Computed values

When Cu₃FeGeS₅ (space group P1, No. 1) is calculated with r2SCAN meta-GGA, the largest local moment is 3.39 μ_B, the saturation magnetisation μ_0M_s is 0.00 T and the energy by which FM order is favored over the best competing order is -36 meV per magnetic atom.
When RaPtI₆ (space group C2/c, No. 15) (gap: HSE06, wavelength: 589, thickness: 500) is calculated with r2SCAN+rVV10, the theoretical EP at the smallest direct gap is 0.00 eV.
We ran r2SCAN meta-GGA on CdSbS₂Br (space group C2/m, No. 12) and found that its theoretical energy band gap is 1.86 eV.
When Ra₂NdBiO₆ (space group C2/m, No. 12) is calculated with r2SCAN+rVV10, the volume is 17.1 Å3/atom.
We ran r2SCAN+rVV10 on CsCrI₃ (space group C2/c, No. 15) and found that its theoretical energy band gap is 0.61 eV.
We ran HSE06 hybrid DFT on rock-salt SrTe and found that its volume is 37.6 Å3/atom.
We ran r2SCAN meta-GGA on NaLuF₄ (space group I4₁/amd, No. 141) and found that its volume is 12.5 Å3/atom.
We ran DFT (PBE) on K₂NaMoF₆ (space group Fm3̄m, No. 225) and found that its volume is 16.2 Å3/atom. In experiments on K2NaMoF6 (Fm-3m), the volume is 15.36 Å³/atom (diffraction).
When GeN (space group P3̄m1, No. 164) is calculated with r2SCAN+rVV10, the magnetic moment is 0.00 μB/atom.
We ran r2SCAN+rVV10 on PdSi₂O₆ (space group C2/m, No. 12) and found that its magnetic moment is 0.00 μB/atom.
When CuFeF₆ (space group P2₁/c, No. 14) is calculated with r2SCAN+U, the ρ is 4.09 g/cm^3.
When CrAsO4 (space group I41md) is calculated with r2SCAN+rVV10, the ρ is 5.56 g/cm^3, the formation energy with respect to competing phases is 6 meV per atom and the E_coh per atom is 4.88 eV atom⁻¹.
When VWO₄ (space group I4₁md, No. 109) is calculated with r2SCAN+U, the E_form is -2.31 eV atom⁻¹.
We ran DFT (PBE) on AlV(BO₃)₂ (space group R3̄, No. 148) and found that its ρ is 3.75 g/cm^3, its formation energy with respect to competing phases is 41 meV per atom and its E_coh per atom is 6.49 eV atom⁻¹.
When Y₄RhGa₁₂ (space group Im3̄m, No. 229) is calculated with r2SCAN meta-GGA, the volume is 18.4 Å3/atom.
We ran r2SCAN+rVV10 on CsNa(OH)₂·4H₂O (space group P4mm, No. 99) and found that its ρ is 2.63 g/cm^3, its formation energy with respect to competing phases is 25 meV per atom and its E_coh per atom is 3.58 eV atom⁻¹.